Simulation summary

compound  space group  case  expt.  theory  remark  result
Ca2GeP2  #36  -  -  DFT-PBEsol  -  enthalpy of formation -0.84 eV atom⁻¹
CoPt3O6  #65  -  -  AM05+U+SOC  not the ground state  largest atomic spin magnetic moment 2.775 μ_B; largest single-atom μ_orb (magnitude) 0.226 μ_B
AlB5P5As  #6  -1% uniaxial strain along [010]  -  DFT-r2SCAN  -  unit-cell parameter a 5.850 Å; unit-cell parameter b 3.290 Å; cell parameter along the c axis 8.273 Å; ρ_calc 3.242 g/cc; average nearest-neighbor distance 2.008 Å; minimum first-shell distance around P 1.966 Å
SrOsIrSe6  P312  -  -  DFT-PBEsol  -  computed E_g 0.00 eV
Sn2GeSi5  Cmm2  -  -  SCAN  -  enthalpy of formation 0.13 eV atom⁻¹
Sr5Te4Se  C2/m  -  -  DFT-PBEsol  -  static dielectric constant ε_0 11.7
Rb2AcYSe4  #10  -  -  rMGGAC  -  m_h* (harmonic average over directions) 0.658 m0
Mg2Sn3  #166  -  -  PET-OMat-S (machine-learned potential)  -  enthalpy of formation -0.06 eV atom⁻¹
Y2Zr2PbSb  #74  -  -  vdW-DF-C09  doubtful: it includes the strain energy of another functional's geometry  ΔE_mix vs. P4/nmm YZrPb and P4/nmm YZrSb -0.200 meV per atom
In5N3Sb2  #166  -  -  DFT-r2SCAN  -  mean atomic volume 18.7 Å^3/atom
ZnC4H4Se3S  #1  -  -  DFT-PBEsol  -  polycrystalline shear wave velocity 1.743 km/s; θ_D from elastic constants 221.7 K
CrB-type niobium monoboride  #63  -  -  PBEsol+DMFT  -  largest lasting magnetic moment of any d shell in the paramagnetic regime 0.056 μ_B; maximum equal-time d-shell moment 1.683 μ_B; quasiparticle mass enhancement 1/Z 1.068
pyrochlore Lu2Zr2O7  Fd-3m  -  -  MACE-MPA-0 (machine-learned potential)  -  minimum optical phonon frequency ω_min at the Γ point (imaginary modes negative) -37.60 1/cm
ZnSiN2  I-42d  -  -  PBEsol+U  -  C13 168.5 GPa; C33 304.6 GPa; C44 180.6 GPa; Poisson's ratio (Hill) 0.254; polycrystalline longitudinal sound velocity 8.654 km/s; polycrystalline shear wave velocity 4.966 km/s
In6AsSb5  #156  -  -  PET-OMAD-S (machine-learned potential)  -  bulk modulus B 43 GPa
BaZn2SiGe  #44  -  -  mBEEF  -  computed E_g 0.00 eV
Al2BiSbTe4  #10  at 2 GPa  -  TM  -  computed E_g 0.00 eV
VPt2Al  #225  on the lattice of VNi2Al  -  DFT-r2SCAN  -  R(589 nm) 58.45 %; index of refraction at 589 nm 1.772; k (589 nm) 3.062; index of refraction at 193 nm 2.182; k (193 nm) 2.434
Zr2ZnGa5  #65  -  -  DFT-HSE06  -  computed E_g 0.00 eV
RbAgS  #187  -  -  r2SCANh  -  mean atomic volume 27.1 Å^3/atom
BeCd2ZnS4  #160  +2.4% uniaxial strain along [11-20]  -  DFT-PBEsol  -  static dielectric constant ε_0 9.9
Ca3La3AlGa2Si3  #5  -  -  DFT-HSE06  -  mean atomic volume 26.3 Å^3/atom
V6SiAs  #200  -  -  LAK  -  mean atomic volume 13.4 Å^3/atom
MnPtAg  #107  -  -  DFT-HSE06  without LO-TO splitting  ω_max(Γ) 195 1/cm
CaYbCo4Ge4  Cmmm  -  -  DFT-HSE06  -  enthalpy of formation -0.26 eV atom⁻¹
SrLaPt2Sb2  #164  -  -  WC  -  DOS near E_F (about ±0.2 eV) 0.409 states/eV per atom
InAl3As2SbP  #6  on the lattice of InGa3As2SbP  -  DFT-HSE06  -  computed minimum direct band gap 1.235 eV
BiAlPAs  #160  -  -  DFT-HSE06  -  enthalpy of formation -0.10 eV atom⁻¹
NbSi2C3  #119  -  -  PBEsol+DMFT  -  largest lasting magnetic moment of any d shell in the paramagnetic regime 0.177 μ_B; maximum equal-time d-shell moment 1.649 μ_B; quasiparticle mass enhancement 1/Z 1.105
BeCdGe2Sb4  #82  -  -  DFT-r2SCAN  without LO-TO splitting  ω_max(Γ) 440 1/cm
Co2HfSi2  Fmmm  -  -  PBEsol+DMFT  -  computed E_g 0.00 eV
SrCO3 (strontium carbonate)  #160  +0.75% uniaxial strain along [0001]  unstrained SrCO3 (Pnma): volume = 12.84 Å³/atom (diffraction)  SevenNet-0 (machine-learned potential)  -  mean atomic volume 13.5 Å^3/atom